Simulation summary

VO2(R); DFT (PBEsol); mean atomic volume: 10 Å³ per atom; vs experimental value: volume = 9.77 Å³/atom (diffraction)
C12H10Cl2CdN2O4 (P-1); SevenNet-l3i5+D3(BJ) (machine-learned potential); compression modulus: 20 GPa
NbFe6Ir (P4/mmm, No. 123); r²SCAN+SOC; N(E) within ~0.2 eV of EF: 0.465 states/eV per atom; maximum spin magnetic moment on a single atom: 2.810 μ_B; magnitude of the largest atomic orbital magnetic moment: 0.066 μ_B
NaBaHgBi (F-43m, No. 216), +1.5% equibiaxial strain in (111), other strain components zero; PET-OMAD-S (machine-learned potential); strain-induced change in total energy: 2.605 meV per atom; mean in-plane stress σ∥ (positive = tensile): 0.828 GPa
LaGeTaO6 (P42nm, No. 102); hybrid DFT (HSE06); calculated Eg^dir: 4.361 eV
CaFeCl5 (C2/c, No. 15); DFT (r2SCAN) (remark: not the ground state); E_form: -1.7 eV atom⁻¹
Ge2H12B2N2 (P21/c); hybrid DFT (HSE06); calculated Eg^dir: 5.075 eV
Nb4Mo2Co7 (R3m, No. 160); DFT (PBEsol); total magnetic moment per atom: 0.1 Bohr magnetons per atom
Cs2AgBr7 (I4/mmm, No. 139); DFT (PBEsol); E_form: -1.0 eV atom⁻¹
B3AlN3As (Pmm2); DFT (r2SCAN); N(E) within ~0.2 eV of EF: 0.083 states/eV per atom
NbS (P-6m2, No. 187); LDA (VWN); N(E) within ~0.2 eV of EF: 0.632 states/eV per atom; average electron speed at the Fermi level: 5.563 10⁵ m/s
CaSnI4 (C2/m); r²SCAN+rVV10 (remark: without LO-TO splitting); top zone-centre optical mode: 194 cm⁻¹
Ir3Co4Ni (P4mm, No. 99), using the Ir3Co4Pt cell parameters; optPBE-vdW; N(E) within ~0.2 eV of EF: 1.489 states/eV per atom; spin polarization around the Fermi energy: -19.62 %; maximum spin magnetic moment on a single atom: 1.766 μ_B
Ga2BN3 (Imm2, No. 44), at p = 2.5 GPa; GAM (remark: without LO-TO splitting); top zone-centre optical mode: 872 cm⁻¹
CaRh3Ge2 (P6/mmm, No. 191), -3% strain along the [0001] axis, no transverse cell relaxation; DFT (r2SCAN); calculated band-gap energy: 0.0 eV
YGaO3 (P4mm, No. 99), using the BiGaO3 cell parameters; rev-vdW-DF2 (remark: doubtful); orientationally averaged effective hole mass (harmonic average): 1.046 mₑ
BaHgSi (P63/mmc, No. 194); MACE-MPA-0 (machine-learned potential); elastic stiffness coefficient c44: 24.97 GPa; ν_VRH: 0.247; isotropic aggregate VP: 3.392 km s⁻¹; transverse acoustic velocity vT in polycrystalline form: 1.966 km s⁻¹; Debye temperature derived from elastic moduli: 209.4 K
Pb3SnHgSe5 (R3m, No. 160); DFT (r2SCAN); me*: 0.22 mₑ
Pd3Sb2S8 (P-3m1, No. 164); rVV10; calculated band-gap energy: 0.6 eV
Lu2Br5 (P21/m), +1.5% uniaxial strain along [010]; rVV10; strain-induced change in total energy: 1.091 meV per atom; longitudinal stress in uniaxial tension (+) or compression (−): 0.768 GPa
half-Heusler ErPdBi; PBEsol+SOC; total magnetic moment per atom: 0.8 Bohr magnetons per atom
MgHgS2 (Pmc21, No. 26); DFT (PBEsol); transverse acoustic velocity vT in polycrystalline form: 1.805 km s⁻¹; Debye temperature derived from elastic moduli: 210.3 K
MgCdSn2O4 (Pmm2); rev-vdW-DF2; imaginary refractive index (193 nm): 1.043
Ni4AgSn2Sb (I4/mmm); PET-OMat-S (machine-learned potential); E_form: 0.2 eV atom⁻¹
TlSbF8 (Amm2, No. 38); DFT (r2SCAN) (remark: doubtful); orientationally averaged effective hole mass (harmonic average): 0.953 mₑ
Zn4S2SeTe (P3m1, No. 156); PET-MAD-S 1.6 (machine-learned potential); lowest optical phonon frequency at Γ (imaginary shown as negative): 26.66 cm⁻¹
NiAs-type ScTe; DFT (r2SCAN); spectral reflectance at 589 nm: 21.16 %; 589 nm refractive index: 1.828; imaginary refractive index (589 nm): 1.130; 193 nm refractive index: 1.942; imaginary refractive index (193 nm): 2.270
Mn2FeNi2CoAl2 (P-4m2); PBEsol+DMFT; maximum PM-phase persistent d-shell moment: 3.191 μ_B; maximum instantaneous local moment of a d shell: 3.425 μ_B
Os2Fe4GaSn (Amm2), +2.4% biaxial strain in the (010) plane, other dimensions held; rVV10; N(E) within ~0.2 eV of EF: 0.950 states/eV per atom; spin polarization around the Fermi energy: -6.50 %; maximum spin magnetic moment on a single atom: 2.306 μ_B
NbMo7 (P4/mmm); DFT (r2SCAN); length of lattice vector a: 4.480 Å; lattice constant c: 6.354 Å; theoretical density: 9.957 g/cm3; mean nearest-neighbor separation: 2.741 Å; distance from niobium to the closest atom in its first coordination shell: 2.755 Å; longest Nb–X distance (X = first-shell neighbor): 2.755 Å
Rb2PdH6 (Fm-3m, No. 225), +0.5% isotropic strain within the (001) plane; PET-OMat-S+D3(BJ) (machine-learned potential); mean atomic volume: 17 Å³ per atom
Ge2Si2C (Imm2, No. 44), -2.4% isotropic strain within the (100) plane; DFT (r2SCAN); N(E) within ~0.2 eV of EF: 0.051 states/eV per atom; strain-induced change in total energy: 14.31 meV per atom; mean in-plane stress σ∥ (positive = tensile): -5.817 GPa